Calculated properties

* rocksalt indium(III) nitride, in the unit cell of ScN: PBE calculated E_gap 0.67 eV [observed: unstrained InN (phase not stated): band gap 0.7 eV (approximate, revised value)]
* cubic boron phosphide, -1.5% uniaxial strain parallel to [111]: PBE calculated direct gap E_g,dir 3.252 eV [observed: BP (F-43m): smallest direct gap 4.25 eV (film, photo- and electroreflectance)]
* h-magnesia, (11-20) in-plane biaxial strain of -2.4%: PBE total energy per atom referenced to zero strain 7.722 meV/atom, half-trace of the in-plane stress tensor (compression negative) -4.405 GPa
* In2Ge2O7 (Fd-3m), at 2 GPa: PBEsol lattice constant a 9.736 Å, crystallographic density D_x 7.009 g/cc, mean nearest-neighbour (NN) spacing 1.948 Å, minimum first-shell distance around Ge 1.888 Å, distance from Ge to its farthest first-shell neighbor 1.888 Å, volume change -0.916 %